{"formula": "Zn4MgSe4Te", "sg": "Imm2", "case": "(010) surface, 4.1 Å film", "xc": "HSE12", "calculated smallest direct gap [eV]": 3.272}
{"formula": "ZrLu2O5", "sg": "Cmcm", "xc": "HISS+SOC", "calculated smallest direct gap [eV]": 6.670}
{"formula": "In4CdP4Se", "sg": "R3m", "case": "(11-20) surface, 6.3 Å film", "xc": "HSE12", "calculated smallest direct gap [eV]": 1.706}
{"formula": "AlIrZrMg", "sg": "F-43m", "case": "(110) surface, 4.5 Å film", "xc": "HSEsol", "calculated smallest direct gap [eV]": 0.446}
{"formula": "CdCa2O3", "sg": "P-3m1", "xc": "rSCAN", "calculated smallest direct gap [eV]": 3.204}
{"formula": "AuRbSeS2", "sg": "C2/c", "case": "(100) surface, 12.1 Å film", "xc": "MVS", "remark": "doubtful: the cells may differ in a second way, such as a distortion that only some of them made, so their differences needn't come from the stated change", "calculated smallest direct gap [eV]": 2.152}
{"formula": "gamma-CsPbI3", "sg": "Pnma", "case": "(010) surface, 9.5 Å film", "xc": "HSE12", "calculated smallest direct gap [eV]": 3.838}
{"formula": "α-SnO", "sg": "P4/nmm", "xc": "r2SCAN+D3(BJ)", "remark": "doubtful: the gap is so narrow that the bands may be crossed or inverted", "calculated smallest direct gap [eV]": 2.206, "experiment": "smallest direct gap 2.27 eV"}
{"formula": "AlGa2In2As5", "sg": "I-4m2", "case": "(100) surface, 6.2 Å film", "xc": "DFT-HSE06", "calculated smallest direct gap [eV]": 1.334}
{"formula": "Mg2C", "sg": "Fm-3m", "xc": "HSE12s", "calculated smallest direct gap [eV]": 2.344}
{"formula": "TlKSe3", "sg": "Cmc2_1", "xc": "DFT-r2SCAN", "calculated smallest direct gap [eV]": 0.740}
{"formula": "InYSe3", "sg": "P3m1", "xc": "rVV10", "calculated smallest direct gap [eV]": 0.593}
{"formula": "LiCl", "sg": "P63/mmc", "case": "(10-10) surface, 12.3 Å film", "xc": "DFT-HSE06", "calculated smallest direct gap [eV]": 6.964, "experiment": "bulk LiCl (Fm-3m): band gap 9.4 eV"}
{"formula": "KBr3", "sg": "P-1", "case": "(001) surface, 14.0 Å film", "xc": "WC", "calculated smallest direct gap [eV]": 1.750}
{"formula": "CdCaPH", "sg": "P6_3mc", "case": "(11-20) surface, 8.4 Å film", "xc": "DFT-HSE06", "calculated smallest direct gap [eV]": 2.403}
{"formula": "Sr3SeTe2", "sg": "Immm", "case": "(010) surface, 13.0 Å film", "xc": "AM05", "calculated smallest direct gap [eV]": 2.213}
{"formula": "KGeF3", "sg": "P21/m", "case": "(100) surface, 13.5 Å film", "xc": "DFT (LDA)", "calculated smallest direct gap [eV]": 3.773}
{"formula": "LaCaAsSe", "sg": "R3m", "xc": "r2SCAN+SOC", "calculated smallest direct gap [eV]": 1.470}
{"formula": "SnPbSTe", "sg": "P2_1/m", "xc": "DFT-HSE06", "calculated smallest direct gap [eV]": 0.883}
{"formula": "KClF2", "sg": "R-3m", "case": "(11-20) surface, 13.0 Å film", "xc": "HSEsol", "calculated smallest direct gap [eV]": 5.187}
{"formula": "Li4CuNCl2", "sg": "Immm", "case": "(100) surface, 7.2 Å film", "xc": "HSEsol", "calculated smallest direct gap [eV]": 1.698}
{"formula": "Li2O", "case": "(311) film, about 14 Å thick, with Ag for the outermost Li", "xc": "HSEsol", "calculated smallest direct gap [eV]": 2.128}
{"formula": "SnPbTe2", "sg": "R3m", "case": "(11-20) surface, 8.8 Å film", "xc": "DFT-r2SCAN", "calculated smallest direct gap [eV]": 1.081}
{"formula": "Sn2PbTe3", "sg": "Immm", "case": "(100) surface, 9.0 Å film", "xc": "DFT-HSE06", "calculated smallest direct gap [eV]": 1.053}